Within LDA, triclinic MgBeSn<sub>2</sub>P<sub>2</sub>As<sub>2</sub> (space group P1) (+2% biaxial strain parallel to (001)) is found to have a calculated smallest direct gap of 0.604 eV. Within GW (G0W0@HSE06), monoclinic In<sub>5</sub>P<sub>3</sub>AsSb (space group Cm) (+0.75% biaxial strain parallel to (001)) is found to have a calculated smallest direct gap of 0.761 eV. tetragonal NaInGeO<sub>4</sub> (space group I-4) was studied in DD-RSH-CAM, where its calculated smallest direct gap equals 6.626 eV. Within HSE06, orthorhombic Ba<sub>2</sub>Y<sub>2</sub>AgAuSe<sub>2</sub>Te<sub>4</sub> (space group Amm2) is found to have a calculated smallest direct gap of 1.912 eV and a hole effective mass (harmonic mean over directions) of 0.321 m_0. monoclinic NaLiZrSe<sub>3</sub> (space group C2/m) (+0.8% biaxial strain parallel to (001)) was studied in MS0, where its calculated smallest direct gap equals 1.807 eV. As measured, unstrained SrAl2O4 (P21) has an optical gap of 6.5 eV (onset of fundamental absorption in VUV spectra). Within r²SCAN+D4, monoclinic SrAl<sub>2</sub>O<sub>4</sub> (strontium aluminate) (space group C2) (-1.5% biaxial strain parallel to (010)) is found to have a calculated smallest direct gap of 5.100 eV. trigonal InGa<sub>5</sub>P<sub>5</sub>As (space group P3m1) was studied in HSE06, where its calculated smallest direct gap equals 1.752 eV. Experiment gives SnSe2 (P-3m1) at ambient pressure a smallest direct gap of 1.62 eV (optical measurement). 1T-tin diselenide (1 GPa) was studied in HSE06+D3(BJ), where its calculated smallest direct gap equals 1.835 eV. tetragonal Ga<sub>2</sub>CS (space group P-4m2) was studied in HSE06, where its calculated smallest direct gap equals 2.608 eV. Within DD-r²SCANH, trigonal Be<sub>6</sub>S<sub>5</sub>O (space group P31m) (-0.8% biaxial strain parallel to (0001)) is found to have a calculated smallest direct gap of 5.315 eV. Within mBJ, tetragonal Lu<sub>2</sub>GeMoO<sub>8</sub> (space group I-4) is found to have a calculated smallest direct gap of 3.234 eV. Na2SeO4 (space group I-42m) (on the lattice of Na2TeO4) was studied in HSE06, where its calculated smallest direct gap equals 5.791 eV.